TlIn₄I₅ in R-3m by WC (remark: without LO-TO splitting) -> top optical phonon 105 cm⁻¹
wurtzite CdO, +1% [11-20] uniaxial strain by AM05 (remark: without LO-TO splitting) -> top optical phonon 428 cm⁻¹ [measured: unstrained CdO (rocksalt, Fm-3m): highest zone-centre phonon 262 cm⁻¹ (infrared measurements)]
BaIn₆Sn₂ in P4/mmm by HSE06 (remark: without LO-TO splitting) -> top optical phonon 139 cm⁻¹
UMn2 in Cmcm by PET-OMat-S (machine-learned potential) (remark: doubtful: it relaxed to a cell whose proportions differ from the given one's by over 8%; without LO-TO splitting) -> top optical phonon 354 cm⁻¹
PuIr3B2 in P6/mmm, +1.6% biaxial strain in the (0001) plane by PBEsol (remark: without LO-TO splitting) -> top optical phonon 649 cm⁻¹
YScN2 in R-3m by PET-MAD-S 1.6 (machine-learned potential) (remark: without LO-TO splitting) -> top optical phonon 598 cm⁻¹
NiVSb₂ in P6₃/mmc by PBEsol (remark: without LO-TO splitting) -> top optical phonon 267 cm⁻¹
UReB3 in P63/mmc, +2.4% biaxial strain in the (0001) plane by r²SCAN (remark: without LO-TO splitting) -> top optical phonon 892 cm⁻¹
UFe₂Si₂ in I4/mmm, +1.5% (001) biaxial strain by PBEsol (remark: without LO-TO splitting) -> top optical phonon 473 cm⁻¹
Sc₂N in P6₃mc by PET-OMat-S (machine-learned potential) (remark: without LO-TO splitting) -> top optical phonon 456 cm⁻¹
ScInAl2N4 in P4/mmm by PBEsol (remark: without LO-TO splitting) -> top optical phonon 656 cm⁻¹
C₄H₅N₃Se in P-1, under 4.5 GPa by rVV10 (remark: without LO-TO splitting) -> top optical phonon 3165 cm⁻¹
half-Heusler YNiBi in F-43m by r²SCAN (remark: without LO-TO splitting) -> top optical phonon 181 cm⁻¹
PbSn₂ZnSe₄ in Pmm2 by SevenNet-0 (machine-learned potential) (remark: without LO-TO splitting) -> top optical phonon 181 cm⁻¹
Fe3CoPt4 in C2/m by EAM (force field) (remark: without LO-TO splitting) -> top optical phonon 237 cm⁻¹
IrRu₈ in I4/mmm by PBEsol (remark: without LO-TO splitting) -> top optical phonon 242 cm⁻¹